Computed values

| crystal | space group | case | functional | remark | result | experiment |
|---|---|---|---|---|---|---|
| K2Mn2O3F2 | C2/m, no. 12 | - | PBE+U | - | ΔEf -2.22 eV atom⁻¹ | - |
| HfSnO4 | I4_1/a, no. 88 | - | r2SCAN | - | total energy with respect to the R-3m structure -96.45 meV atom⁻¹ | - |
| AlGa3N4 | Cm, no. 8 | - | GLLB-SC | - | theoretical direct band gap 4.144 eV | AlGa3N4 (alloy, P63mc): band gap = 3.95 eV (film, 106 nm, 300 K, spectroscopic ellipsometry) |
| LuPO4 | P6222 | - | PBE | doubtful: it includes the strain energy of another functional's geometry | ΔEf -2.86 eV atom⁻¹ | LuPO4 (I41/amd): formation enthalpy = -1956 kJ/mol (powder, 298.15 K, oxide-melt solution calorimetry) |
| Ba2ZrTiO6 | P4/mmm, no. 123 | uniaxially strained by +2% along [001] | PBEsol | doubtful | orientationally averaged effective hole mass (harmonic average) 1.379 mₑ | - |
| HfGe5N8 | R-3m, no. 166 | - | rev-vdW-DF2 | - | volume 11.0 Å^3/atom | - |
| Si2N2O | Cmc2_1, no. 36 | under uniaxial strain of +2% in the [001] direction, other dimensions fixed | PBEsol | - | theoretical direct band gap 4.747 eV | - |
| Cs2NaI3 | P-3m1, no. 164 | - | PBE | - | volume 51.5 Å^3/atom | - |
| Pb3HfTiO7 | I4mm, no. 107 | - | PBEsol | - | volume 14.1 Å^3/atom | - |
| Sn2GeSiO8 | Cmmm, no. 65 | - | SevenNet-l3i5+D3(BJ) (machine-learned potential) | without LO-TO splitting | maximum zone-center phonon frequency (no LO-TO splitting) 792 cm⁻¹ | - |
| GeSi5C6 | P3m1 | -4.5% biaxial strain in the (0001) plane | PBEsol | - | theoretical band gap 1.13 eV | - |
| CuAu-ordered Ga2PAs | - | - | LDA | - | theoretical band gap 1.05 eV | Ga2PAs (alloy, F-43m): band gap = 2.0 eV (300 K) |